CaLaTe2 [P4/mmm, tetragonal] was studied in r2SCAN+rVV10, where its bulk modulus equals 51 GPa. Ba6BiAl(BO3)6 [R-3] was studied in r2SCAN+rVV10, where its bulk modulus equals 86 GPa. Within r2SCAN+rVV10, KY2AsTe2 [P-3m1] is found to have a bulk modulus of 44 GPa. Fe3Pd [P4/mmm] was studied in r²SCAN, where its bulk modulus equals 179 GPa. Within r²SCAN, CuBe2P2N5 [Cmc2_1, orthorhombic] is found to have a bulk modulus of 227 GPa. Sc5N7 [P4/mmm, tetragonal] was studied in r²SCAN, where its bulk modulus equals 121 GPa. Within r²SCAN, Lu2GeO5 [C2/c] is found to have a bulk modulus of 88 GPa. Within r²SCAN, Ta2CuN [P63/mmc] is found to have a bulk modulus of 225 GPa. Within r²SCAN, BeGaAlSiN4 [I-4] is found to have a bulk modulus of 219 GPa. Within r2SCAN+rVV10, low-pressure magnesium boron nitride is found to have a bulk modulus of 110 GPa. Ti2Fe2Ru2AlSiH [Pmmm, orthorhombic] was studied in r²SCAN, where its bulk modulus equals 203 GPa. Experimentally, ZnS (β, F-43m) has a bulk modulus of 76.6 GPa. ZnS [P42/mnm] was studied in r²SCAN, where its bulk modulus equals 71 GPa. Measurements on SrO (Fm-3m) find a bulk modulus of 88 GPa (ultrasonic pulse-echo). Within r2SCAN+rVV10, NaCl-type strontium oxide is found to have a bulk modulus of 97 GPa. Within r²SCAN, Bi3Ta4SbO16 [P2/c, monoclinic] is found to have a bulk modulus of 105 GPa. Within r²SCAN, Dy2Mn2O7 [Fd-3m, cubic] is found to have a bulk modulus of 216 GPa. Rh4Pd2Pt [R-3m, rhombohedral] was studied in GGA-PBEsol, where its bulk modulus equals 265 GPa.